Calculated properties

At the DFT-LDA level, Mn₂NiAuSb₂ [R3m] (P = 8 GPa) shows a calculated band-gap energy of 0.00 eV. According to LDA+U, Cr₄OTe₃Cl₄ [Pmm2] has a mean density of states in a window of roughly ±0.4 eV centred on EF of 0.286 states/eV per atom, a degree of spin polarisation around EF of 63.08 % and a largest local magnetic moment (spin contribution) of 3.532 μ_B. According to GGA-PBE, CdZnO₂ [R3m] (+2% biaxial strain parallel to (0001), zero out-of-plane strain) (remark: without LO-TO splitting) has a highest Γ-point phonon frequency of 486 1/cm. According to GGA-PBE, PbSi₃C₂Ge₂ [P3m1] (remark: doubtful: it includes the strain energy of another functional's geometry) has an E_form of 0.25 eV/atom. According to GGA-PBEsol, Ti₂TaNb₂N₅ [C2/m] (biaxial ε∥ = +1%, (010) plane) has a mean density of states in a window of roughly ±0.2 eV centred on EF of 0.420 states/eV per atom, a strain energy Es of 3.535 meV/atom and a direction-averaged in-plane stress σip (positive for tension) of 5.727 GPa. According to MACE-MPA-0 (machine-learned potential), Cd₂AgBiO₄ [Pmc2₁] has a cell volume per atom of 17.7 Å³ per atom. At the HSE level, CdSiCS [P3m1] (uniaxial strain ∥ [0001]: -0.5%) shows a calculated Eg (direct) of 1.967 eV. At the GGA-PBE level, an isolated sheet of B₂PN (uniaxial Δa/a0 = +1.6%, with a the shortest lattice vector) shows a conduction band minimum below the vacuum level of 3.22 eV. When Co (cubic close-packed (fcc), nanocrystalline, Fm-3m) is measured, the ordered moment is 1.8 μB (film, 21.6 nm, for Co, 300 K, SQUID magnetometry). According to r²SCAN, face-centered cubic cobalt (uniaxial strain ∥ [111]: +0.5%) has a mean density of states in a window of roughly ±0.2 eV centred on EF of 0.649 states/eV per atom, a ⟨vF⟩ of 5.533 10⁵ m/s, a degree of spin polarisation around EF of -61.64 % and a largest local magnetic moment (spin contribution) of 2.018 μ_B. According to r²SCAN, Sr₂OCl₂ [Cmmm] (P = 3 GPa) has a calculated band-gap energy of 3.78 eV. According to PET-OMat-S (machine-learned potential), Pd₃NiGe₄ [Pm] has a cell volume per atom of 15.9 Å³ per atom. In the lab, unstrained LiNbO3 (R3c) shows a static permittivity of 28 (single crystal, 298 K, component along modulating field). According to r²SCAN, trigonal lithium niobate (uniaxial strain ∥ [11̄00]: -2%) has a static relative permittivity of 33.1.